{"formula": "alpha-GaF3", "xc": "DFT-r2SCAN", "atomic volume [Å^3/atom]": 11.5, "experiment": "volume = 11.77 Å³/atom (293 K, diffraction)"}
{"formula": "Ga4Bi2O9", "sg": "P2_12_12, #18", "case": "temperature: 900, bands: hse06, carriers: electrons, doping: 19", "xc": "AMSET without the carriers' screening of phonons (r²SCAN's bands fitted to HSE06's, with spin-orbit coupling)", "μn at 900 K from AMSET [cm²/(V s)]": 3, "AMSET-calculated n-type mobility at 900 K along the axis with the second-highest mobility [cm²/(V s)]": 3, "polar optical phonon (POP) fraction of intrinsic electron scattering at 900 K [%]": 99, "inverse electron lifetime due to polar phonons in the impurity-free crystal at 900 K [per ps]": 702.3, "electron drift mobility μ computed using AMSET at a carrier density of 10¹⁹ cm⁻³ and 900 K [cm²/(V s)]": 3, "electron conductivity σn at 900 K (10¹⁹ electrons/cm³, AMSET) [S/cm]": 4}